NaMo6Se8 (R-3): theory against experiment

Lattice constant a
- measured: 9.572 Å (300 K, diffraction)
- calculated, PBEsol: 9.474 Å
- calculated, r2SCAN: 9.708 Å

Lattice constant c
- measured: 11.716 Å (300 K, diffraction)
- calculated, PBEsol: 11.72 Å
- calculated, r2SCAN: 11.81 Å

Volume
- measured: 20.66 Å³/atom (300 K, diffraction)
- calculated, r²SCAN+rVV10: 20.85 Å³/atom
- calculated, PET-OMat-S (machine-learned potential): 21.65 Å³/atom
- calculated, r2SCAN: 21.43 Å³/atom
- calculated, PBEsol: 20.23 Å³/atom
- calculated, MACE-MPA-0 (machine-learned potential): 21.48 Å³/atom
- calculated, LDA: 19.61 Å³/atom
- calculated, GFN1-xTB (tight binding): 20.23 Å³/atom
- calculated, PET-MAD-S 1.6 (machine-learned potential): 21.43 Å³/atom